We ran PBEsol on MnFePdSi (space group F-43m) and found that its length of lattice vector a is 5.809 Å.

We ran LDA on molybdenum replacing tantalum in Au3TaS2Te2 (space group Cmm2, No. 35) (biaxially strained by -0.8% in the ordered crystal's own (010) plane, 1 out of 4) and found that its length of lattice vector a is 8.106 Å, its length of lattice vector b is 8.739 Å, its length of lattice vector c is 5.881 Å, its doped-site bond distance d_avg, averaged over the 2 nearest neighbours is 2.281 Å and its relative change in mean atomic volume is -0.150 %.

We ran PBEsol on Mg3SeTe2 (space group Imm2) and found that its length of lattice vector a is 4.436 Å, its length of lattice vector b is 13.32 Å and its length of lattice vector c is 6.251 Å.

When rock salt ZrN (space group Fm-3m, No. 225) is calculated with PBEsol, the length of lattice vector a is 4.553 Å, the volumetric mass density is 7.408 g/cm^3, the mean nearest-neighbor separation is 2.276 Å and the N–neighbour distance averaged over the 6 closest atoms is 2.276 Å. Measurements on ZrN (Fm-3m) find a = 4.56 Å (NaCl type) and a density of 7.3 g/cm³ (rocksalt, X-ray density).

When substitutional antimony (site 2 of 2) in 4H-Ge (1 out of 32) is calculated with PBE, the length of lattice vector a is 4.114 Å, the length of lattice vector c is 13.38 Å, the doped-site bond distance d_avg, averaged over the 4 nearest neighbours is 2.678 Å and the relative change in mean atomic volume is 2.173 %.

When ordered Ge0.25Si0.75 (space group Fmm2, No. 42) is calculated with PBEsol, the length of lattice vector a is 3.884 Å, the length of lattice vector b is 9.452 Å, the length of lattice vector c is 9.566 Å, the volumetric mass density is 2.967 g/cm^3, the mean nearest-neighbor separation is 2.365 Å and the smallest separation between two non-hydrogen atoms is 2.350 Å.

We ran PBE on ordered Ba0.5Sr0.5FCl (space group Imma, No. 74) and found that its length of lattice vector a is 6.081 Å, its length of lattice vector b is 6.123 Å, its length of lattice vector c is 14.37 Å, its volumetric mass density is 4.146 g/cm^3, its mean nearest-neighbor separation is 2.768 Å and its closest atom–atom distance is 2.518 Å.

We ran PBE+D3(BJ) on As substituting for S (next to 3 Sn) in HfSn2S6 (space group C2/m) (1 in 18) and found that its length of lattice vector a is 12.83 Å, its length of lattice vector b is 3.671 Å, its length of lattice vector c is 8.617 Å, its doped-site bond distance d_avg, averaged over the 3 nearest neighbours is 2.701 Å and its relative change in mean atomic volume is -1.611 %.

We ran PBE on cobalt replacing nickel (site 2 of 3) in PtNi3Si4 (space group P4mm, No. 99) (doped with 16.7% cobalt) and found that its length of lattice vector a is 3.223 Å, its length of lattice vector c is 9.613 Å, its doped-site bond distance d_avg, averaged over the 10 nearest neighbours is 2.523 Å and its relative change in mean atomic volume is -0.791 %.

We ran PBEsol on a 2D sheet of ordered InSe0.5S0.5 (at an in-plane biaxial strain of -1.2%) and found that its length of lattice vector a is 3.861 Å and its thickness t measured between outermost atomic centres is 5.311 Å.

We ran PBE on GeSi2 (space group C2/c, No. 15) and found that its length of lattice vector a is 11.75 Å, its length of lattice vector b is 6.787 Å, its length of lattice vector c is 7.568 Å, its volumetric mass density is 3.314 g/cm^3, its mean nearest-neighbor separation is 2.380 Å and its lattice parameter β (conventional cell) is 121.2 deg.

We ran PBEsol on aluminum replacing germanium in GeSi2O6 (space group C2, No. 5) (1 out of 4) and found that its length of lattice vector a is 8.770 Å, its length of lattice vector b is 4.944 Å, its length of lattice vector c is 5.520 Å, its doped-site bond distance d_avg, averaged over the 4 nearest neighbours is 1.745 Å and its relative change in mean atomic volume is 1.780 %.

We ran PBE+D3(BJ) on Sn2GeSe6 (space group P-31m, No. 162) and found that its length of lattice vector a is 6.517 Å, its length of lattice vector c is 6.030 Å, its volumetric mass density is 5.868 g/cm^3, its mean nearest-neighbor separation is 2.625 Å and its mean interlayer distance is 6.030 Å.

We ran PBE on tin replacing antimony in La4BiSb (space group I4mm, No. 107) (1 out of 5) and found that its length of lattice vector a is 4.697 Å, its length of lattice vector c is 18.40 Å, its doped-site bond distance d_avg, averaged over the 9 nearest neighbours is 3.403 Å and its relative change in mean atomic volume is 0.417 %.

When LaAuAl3 (space group I4mm) is calculated with PBEsol, the length of lattice vector a is 4.337 Å and the length of lattice vector c is 10.85 Å. Experimentally, it has a = 4.366 Å (295 K).

When zinc replacing aluminum in GaAlO3 (space group R-3, No. 148) (doped with 25% zinc) is calculated with PBE, the length of lattice vector a is 4.976 Å, the length of lattice vector c is 13.49 Å, the doped-site bond distance d_avg, averaged over the 6 nearest neighbours is 2.070 Å and the relative change in mean atomic volume is 2.634 %.

We ran PBEsol on rock-salt RbF (space group Fm-3m) and found that its length of lattice vector a is 5.609 Å, its volumetric mass density is 3.932 g/cm^3, its mean nearest-neighbor separation is 2.804 Å and its F–neighbour distance averaged over the 6 closest atoms is 2.804 Å. Experimentally, RbF (Fm-3m) has a = 5.652 Å (cubic NaCl) and a density of 3.8665 g/cm³ (NaCl structure).

When Ta2Sn2S6TeSe (space group P3m1) is calculated with rVV10, the length of lattice vector a is 3.635 Å, the length of lattice vector c is 24.51 Å, the volumetric mass density is 5.910 g/cm^3, the mean nearest-neighbor separation is 2.597 Å and the Ta–neighbour distance averaged over the 3 closest atoms is 2.520 Å.

We ran PBEsol on InGaAlAs3 (space group Imm2, No. 44) and found that its length of lattice vector a is 4.109 Å, its length of lattice vector b is 4.116 Å, its length of lattice vector c is 17.44 Å, its volumetric mass density is 4.912 g/cm^3, its mean nearest-neighbor separation is 2.495 Å and its closest atom–atom distance is 2.468 Å.

When S substituting for Sb in rock-salt YSb (space group Fm-3m) (1 in 16) is calculated with PBEsol, the length of lattice vector a is 6.086 Å, the doped-site bond distance d_avg, averaged over the 6 nearest neighbours is 2.960 Å and the relative change in mean atomic volume is -1.662 %.

We ran PBE on ordered Hf0.5Zr0.5O2 (space group Pban, No. 50) and found that its length of lattice vector a is 5.100 Å, its length of lattice vector b is 5.254 Å and its length of lattice vector c is 5.099 Å.

When carbon replacing nitrogen (next to 4 In and 2 Sc) in ordered Sc0.6In0.4N (space group C2/m, No. 12) (1 out of 15) is calculated with PBE, the length of lattice vector a is 10.79 Å, the length of lattice vector b is 3.248 Å, the length of lattice vector c is 7.958 Å, the doped-site bond distance d_avg, averaged over the 6 nearest neighbours is 2.320 Å and the relative change in mean atomic volume is 0.835 %.

We ran rev-vdW-DF2 on MgIn2Se4 (space group R-3m, No. 166) and found that its length of lattice vector a is 4.098 Å and its length of lattice vector c is 39.86 Å. Experimentally, MgIn2Se4 (R-3m) has a = 4.03, c = 39.7 Å.

We ran r2SCAN on lithium replacing mercury in Hg2ZnTe3 (space group C2, No. 5) (1 out of 8) and found that its length of lattice vector a is 7.378 Å, its length of lattice vector b is 4.747 Å, its length of lattice vector c is 10.23 Å, its doped-site bond distance d_avg, averaged over the 2 nearest neighbours is 2.763 Å and its relative change in mean atomic volume is -3.467 %.

When Pb2SO5 (space group C2/m, No. 12) is calculated with PBE, the length of lattice vector a is 14.00 Å, the length of lattice vector b is 5.802 Å, the length of lattice vector c is 7.196 Å, the volumetric mass density is 6.583 g/cm^3, the mean nearest-neighbor separation is 1.810 Å and the lattice parameter β (conventional cell) is 114.7 deg. When Pb2SO5 (C2/m) is measured, a = 13.769, b = 5.698, c = 7.079 Å (X-ray diffraction, on the paper's own axes) and the density is 6.92 g/cm³ (298 K).

When a thin film exposing the (010) face of NaO2 (with a thickness of about 8 Å) is calculated with PBEsol, the length of lattice vector a is 2.906 Å, the length of lattice vector b is 4.579 Å, the mean nearest-neighbor separation is 1.658 Å and the thickness t measured between outermost atomic centres is 6.577 Å.

We ran PBEsol on PbGe3 (space group P-4m2, No. 115) and found that its length of lattice vector a is 4.216 Å and its length of lattice vector c is 6.064 Å.

When nitrogen replacing carbon in 2H-SiC (space group P63mc, No. 186) (doped with 25% nitrogen) is calculated with r2SCAN, the length of lattice vector a is 3.045 Å, the length of lattice vector c is 5.054 Å, the doped-site bond distance d_avg, averaged over the 4 nearest neighbours is 1.891 Å and the relative change in mean atomic volume is -1.785 %.

When zinc replacing tin (site 2 of 2) in AgCu2Sn (space group Pmm2, No. 25) (doped with 25% zinc) is calculated with PBEsol, the length of lattice vector a is 4.448 Å, the length of lattice vector b is 5.578 Å, the length of lattice vector c is 4.791 Å, the doped-site bond distance d_avg, averaged over the 12 nearest neighbours is 2.709 Å and the relative change in mean atomic volume is -3.468 %.

We ran r2SCAN on zinc replacing indium in InI (space group C2/c, No. 15) (1 out of 14) and found that its length of lattice vector a is 4.964 Å, its length of lattice vector b is 12.79 Å, its length of lattice vector c is 4.600 Å, its doped-site bond distance d_avg, averaged over the 7 nearest neighbours is 3.170 Å and its relative change in mean atomic volume is -3.676 %.

When Pd3Li3Al2 (space group Pmm2, No. 25) is calculated with PBE, the length of lattice vector a is 4.263 Å, the length of lattice vector b is 5.628 Å and the length of lattice vector c is 4.792 Å.

We ran PBEsol on platinum replacing iron (next to 4 Co, 6 Fe and 4 Ni) in Fe3Co2Ni (space group P4/mmm, No. 123) (doped with 8.33% platinum) and found that its length of lattice vector a is 2.827 Å, its length of lattice vector c is 8.373 Å, its doped-site bond distance d_avg, averaged over the 14 nearest neighbours is 2.660 Å and its relative change in mean atomic volume is 1.617 %.